First-principles data

Within HSE06@PBE, cadmium metasilicate (C2/m) (at p = 6 GPa) is found to have a calculated minimum direct energy gap of 3.271 eV. When CdSiO3 (P21/c) at ambient pressure is measured, the band gap is 5.1 eV (powder, 10 K, synchrotron UV-VUV luminescence excitation edge).
dilithium oxide (Pn-3m) was studied in PBE (remark: without LO-TO splitting), where its highest-frequency Γ mode without LO–TO splitting equals 718 cm^-1. Experiment gives Li2O (antifluorite, Fm-3m) a highest zone-centre phonon of 520 cm⁻¹ (powder, Raman spectroscopy).
An atomically thin sheet of CoC2N2S2 was studied in PBEsol, where its maximum local spin moment equals 0.790 μ_B.
wurtzite CdTe (P63mc) (+1% biaxial strain in the (0001) plane) was studied in r2SCAN+rVV10, where its harmonic mean of the directional hole effective masses equals 0.212 m0. As measured, unstrained CdTe (zincblende, F-43m) has a hole mass of 0.63 m_e (300 K).
Within PBE, Fe3Ni3C2 (C2) (-1.5% uniaxial strain along [001]) is found to have a net magnetic moment μ of 0.8 μB per atom.
Within PBE+D3(BJ), WMoTa2S8 (P3m1) (biaxially strained by -1.5% in the (0001) plane, cell otherwise fixed) is found to have an average nearest-neighbor distance of 2.424 Å, a shortest S–neighbor distance in the first coordination shell of 2.404 Å and a longest S bond length in the first coordination shell of 2.441 Å.
Within r2SCAN, B2 MgAu (Pm-3m) is found to have a density of 10.53 g/cm³, an average nearest-neighbor distance of 2.830 Å, a length of lattice vector a of 3.268 Å and a mean distance between the gold site and the 8 closest atoms of 2.830 Å. Experiment gives it a = 3.266 Å (CsCl type (B2)).
InGaSeTe (Fmmm) was studied in PET-MAD-S 1.6 (machine-learned potential), where its mean atomic volume equals 29 Å3/atom.
ZnCdSeTe (Pmm2) was studied in PBE+D3(BJ), where its harmonic mean of the directional hole effective masses equals 0.171 m0.
Within PET-OMAD-S (machine-learned potential), ordered Cd0.25Zn0.75S (P3m1) (-1% (0001) biaxial strain) is found to have a total energy per atom referenced to zero strain of 1.724 meV per atom and an average in-plane stress (tensile positive) of -1.358 GPa.
MgCdZn4O6 (Cm) was studied in RPBE, where its calculated minimum direct energy gap equals 0.974 eV.
Within PET-OMat-S (machine-learned potential), Cu2AuSn (Fm-3m) is found to have a single-crystal elastic constant C11 of 95.50 GPa, a single-crystal elastic constant C12 of 105.7 GPa and a single-crystal elastic constant C44 of 37.67 GPa.
Within SevenNet-l3i5 (machine-learned potential), Ti2MgS4 (Fd-3m) (at p = 9 GPa) is found to have a mean atomic volume of 18 Å3/atom.
zirconium oxide (Pca2_1) (biaxially strained by +1% in the (001) plane, cell otherwise fixed) was studied in r2SCAN, where its harmonic mean of the directional hole effective masses equals 1.939 m0, its total energy per atom referenced to zero strain equals 3.474 meV per atom and its average in-plane stress (tensile positive) equals 4.695 GPa.
Within PBE, MgHgZnTe3 (C2221) is found to have a harmonic mean of the directional hole effective masses of 0.231 m0.
Within rVV10, PbZrCl6 (Pmma) is found to have a ΔH_f of -1.5 eV atom⁻¹.
Na6NI3 (Fm-3m) was studied in HSE06, where its calculated minimum direct energy gap equals 1.523 eV.
Within PBEsol, Mg4SSeTe2 (Pm) (62% unlike-species pairs, Pm ordering) is found to have a length of lattice vector a of 6.987 Å, a cell parameter along the b axis of 4.346 Å, a lattice constant c of 7.505 Å, a density of 3.377 g/cm³ and an average nearest-neighbor distance of 2.568 Å.
Within PBEsol, A15 triniobium germanide is found to have a ΔH_f of -0.3 eV atom⁻¹.
Within HSE06, an atomically thin sheet of zinc gallium oxide is found to have a calculated band-gap energy of 2.3 eV.
Si3C5 (P-43m) (-2.25% (001) biaxial strain) was studied in WC, where its mean atomic volume equals 9 Å3/atom.
ErV6Sn6 (Cmcm) was studied in PBE, where its length of lattice vector a equals 9.272 Å, its cell parameter along the b axis equals 19.02 Å and its lattice constant c equals 5.497 Å.
Within PBE, InGa2As3 (Cm) (+3% [100]/[010] shear strain) is found to have a total energy per atom referenced to zero strain of 2.021 meV per atom and a shear stress σ_s of 0.850 GPa.
Within PBE, Si2As2O (Cmc2_1) is found to have a calculated band-gap energy of 1.2 eV.